When PdIn2 [Fm-3m] is calculated with r2SCAN, the V/N is 21.8 Å³ per atom.
We ran r2SCAN on Sc6As2S [C2/m] and found that its V/N is 20.3 Å³ per atom.
When V3Cr2 [I4/mmm, No. 139] is calculated with r2SCAN, the V/N is 12.6 Å³ per atom.
When fcc Y [Fm-3m, No. 225] (nonmagnetic calculation) is calculated with r2SCAN+rVV10, the V/N is 32.7 Å³ per atom. As measured, Y (P63/mmc) has a volume of 33.01 Å³/atom (diffraction).